RhPt (P4/mmm) was studied in SevenNet-0 (machine-learned potential), where its volume per atom equals 15.0 Å^3/atom. ZrV2C (#63) was studied in hybrid DFT (HSE06), where its volume per atom equals 12.7 Å^3/atom. Within PET-MAD-S 1.6 (machine-learned potential), Sr2Au (#140) is found to have a volume per atom of 35.9 Å^3/atom. Within DFT (r2SCAN), Cu2Au2SnPbO4 (#5) is found to have a volume per atom of 15.9 Å^3/atom. TaNb2Mo5 (#139) (-0.5% equibiaxial strain in (001)) was studied in DFT (r2SCAN), where its volume per atom equals 16.3 Å^3/atom. H4SnNCl3 (R3) was studied in rVV10 (remark: doubtful: it relaxed to a cell whose proportions differ from the given one's by over 8%), where its volume per atom equals 19.2 Å^3/atom. ScHf3C2S2 (#156) was studied in DFT (r2SCAN), where its volume per atom equals 15.0 Å^3/atom. WMo2STe4Se (Cm) was studied in r²SCAN+rVV10, where its volume per atom equals 24.1 Å^3/atom. Within DFT (r2SCAN), ZnSbO2I (#11) (remark: doubtful: it relaxed to a cell whose proportions differ from the given one's by over 8%) is found to have a volume per atom of 21.9 Å^3/atom. Within DFT-PBEsol, Mg3ZnO4 (#221) (-1.5% uniaxial deformation along [111]) is found to have a volume per atom of 9.4 Å^3/atom. Within OFR2, V4SnN2O (#187) is found to have a volume per atom of 11.0 Å^3/atom. Within r²SCAN+D3(BJ), CB4Cl6O (#160) is found to have a volume per atom of 21.3 Å^3/atom. Measurements on CB4Cl6O (R3m) find a volume of 22.69 Å³/atom (292 K, diffraction).